PBE+D3(BJ) run on zinc-blende AlAs (space group F-43m), +4.5% uniaxial strain along [001] (remark: without LO-TO splitting) finished: top optical phonon = 355 cm⁻¹ [measured: unstrained AlAs (zinc blende, F-43m): highest zone-centre phonon = 363 cm⁻¹ (Raman)]